DFT results

Calculations on K2CdSi [Cmcm] with HSE06 yield a theoretical lowest direct band-gap energy E_dir of 0.827 eV.

Calculations on SnMn4Se2Te3 [No. 119] with HSE06 yield a magnetization M of 2.0 Bohr magnetons per atom.

Calculations on PbCdSeTe [No. 10] with PBEsol yield a mean atomic volume of 28 Å3/atom.

With HSE06, we obtain for InGa3Al2As2Sb4 [P1] (P1 order with 50% unlike pairs) a theoretical bandgap energy of 1.0 eV.

With optPBE-vdW, we obtain for Au2SnBi [No. 51] (remark: doubtful) a density of states N(E) averaged over approximately EF ± 0.4 eV of 0.406 states/eV per atom.

Calculations on vanadium ditelluride (VTe2) [No. 186] (at 1 GPa) with r²SCAN+rVV10 (remark: doubtful) yield a magnetization M of 0.4 Bohr magnetons per atom.

Calculations on rutile tin dioxide ((100)-plane biaxial strain: +3%) with B3LYP yield a theoretical bandgap energy of 2.8 eV. Experiment gives unstrained SnO2 (rutile, P42/mnm) a band gap of 3.5 eV.

With PET-OMat-S (machine-learned potential), we obtain for Zn2SnSiP4 [No. 82] a bulk modulus of 73 GPa.

Calculations on Pb3CdSSe3 [Imm2] (-1% uniaxial strain along [100]) with r²SCAN+rVV10 yield a mean atomic volume of 27 Å3/atom.

With HSE06, we obtain for Al4N3P [No. 160] a density of states N(E) averaged over approximately EF ± 0.2 eV of 0.067 states/eV per atom.

Calculations on ScMn2B6 [No. 71] (FM ordering) with r2SCAN yield a density of states N(E) averaged over approximately EF ± 0.4 eV of 0.338 states/eV per atom, a spin polarisation in the vicinity of the Fermi level of -16.04 % and a maximum site-projected spin moment of 1.546 μ_B.

Calculations on Zr8Co2N [No. 12] (uniaxial strain ∥ [010]: -2.4%) with PBEsol yield a mean atomic volume of 18 Å3/atom.

With HSE06, we obtain for Ag2InBi3 [Amm2] (+1.5% biaxial strain in the (001) plane) a density of states N(E) averaged over approximately EF ± 0.2 eV of 0.325 states/eV per atom.

With r2SCAN, we obtain for L10 CoPt a magnetization M of 1.3 Bohr magnetons per atom. Experimentally, CoPt (P4/mmm) has a net moment of 1.2 μB/atom.

With SevenNet-l3i5 (machine-learned potential), we obtain for FePt2Rh [I-4m2] (remark: without LO-TO splitting) an ω_max(Γ) of 153 cm^-1.

Calculations on MoReS4 [No. 187] (at 1 GPa) with SCAN yield a magnetization M of 0.1 Bohr magnetons per atom.